- Nb3GeO8 in No. 123: PBE (remark: without LO-TO splitting) highest-frequency Γ mode without LO–TO splitting 621 cm^-1
- Ta3Mn3Sb2 in Pmm2, +2.4% biaxial strain in the (010) plane, other dimensions held: PET-OMat-S (machine-learned potential) E_strain 16.95 meV/atom, average of the two in-plane principal stresses (tension taken as positive) 6.853 GPa
- polar orthorhombic hafnium(IV) oxide in No. 29, -0.8% [010] uniaxial strain: PBEsol atomic volume 10.9 Å³/atom [observed: unstrained HfO2 (P21/c): volume = 11.53 Å³/atom (diffraction)]
- NiIrRu2 in No. 156: r2SCAN D(E) averaged from about 0.2 eV below to about 0.2 eV above EF 0.986 states/eV per atom